NiO4Te (P2_1/c); r2SCAN+U; electron effective mass for density of states calculations: 0.42 mₑ; conduction-band effective DOS at 300 K: 6.8e+18 cm⁻³; energy separation to the next conduction band of the same spin: 1.05 eV; hole effective mass: 6.6 mₑ; hole DOS mass mdh: 13 mₑ; effective DOS Nv (T = 300 K): 1.2e+21 cm⁻³
ScZnGaGe (scandium zinc gallium germanide) (Pmmm); r²SCAN; C44: 36.3 GPa; C55: 23.7 GPa; C66: 41.7 GPa
Rb3TlF7 (rubidium thallium fluoride) (Cm); r²SCAN; magnetization: 0.053 T; DOS spin polarization at EF: -100 %
Zr10Ga3Sb3 (zirconium gallium antimonide) (P-62m); r²SCAN; average net Bader charge per Zr atom: 1.05 e; average net Bader charge per Ga atom: -1.67 e; average net Bader charge per Sb atom: -1.82 e
CaLaIr2Ga (Imm2); r²SCAN; density of states at the Fermi level: 0.56 per eV per atom
RbZn4As3 (rubidium zinc arsenide) (R-3m); r²SCAN; cell volume per atom: 22.5 Å³ per atom; vs measured: RbZn4As3 (P4/mmm): volume 22.52 Å³/atom (200 K, diffraction)
Ti2Co3Ni intermetallic (R-3m); r²SCAN; on-site magnetic moment m_Ti: -0.67 Bohr magnetons; on-site magnetic moment m_Co: 1.60 Bohr magnetons; on-site magnetic moment m_Ni: 0.07 Bohr magnetons
Y2ScZn6 (P6/mmm); r²SCAN; ρλ along the worst axis: 17.1 ×10⁻¹⁶ Ω m²
C5H17N2NaO11P2 (P-1); r2SCAN+rVV10; electric field gradient Vzz at Na: 0.54 ×10²¹ V/m²; ηQ(Na): 0.42; Na quadrupolar coupling constant CQ (absolute value): 1.36 MHz; highest nuclear quadrupole resonance frequency of sodium: 0.698 MHz
Na4PbSi2Se6 (C2); r2SCAN+rVV10; cell volume per atom: 24.7 Å³ per atom
K5Co2O6 (potassium cobalt oxide) (C2/c); r2SCAN+U; net magnetization: 0.00 μ_B/atom
BaTi10O20 (barium titanium oxide) (P-1); r2SCAN+U; 5p-projected electron count per Ba site in the occupied bands: 5.9; DOS-weighted average of E − E_VBM over occupied Ba 5p states: -13.45 eV; 3d-projected electron count per Ti site in the occupied bands: 1.9; DOS-weighted average of E − E_VBM over occupied Ti 3d states: -5.58 eV; 2p-projected electron count per O site in the occupied bands: 4.9; DOS-weighted average of E − E_VBM over occupied O 2p states: -4.98 eV
Ca2AlRuO6 (C2/m); r²SCAN; shear modulus G: 88.2 GPa; elastic modulus: 229 GPa; Poisson's coefficient ν: 0.30; density: 4.71 g/cm^3; bulk modulus B: 191 GPa; universal elastic anisotropy index: 0.40
K4La3YS8 (R-3m); r2SCAN+rVV10; E_form: -2.20 eV atom⁻¹
Hf4GaSi3 (hafnium gallium silicide) (Pmm2); r²SCAN; electric field gradient Vzz at Ga: -3.17 ×10²¹ V/m²; ηQ(Ga): 0.31; Ga quadrupolar coupling constant CQ (absolute value): 13.1 MHz; highest nuclear quadrupole resonance frequency of gallium: 6.66 MHz
CsSn5Cl11 (C2/m); r2SCAN+rVV10; average net Bader charge per Cs atom: 0.88 e; average net Bader charge per Sn atom: 1.33 e; average net Bader charge per Cl atom: -0.69 e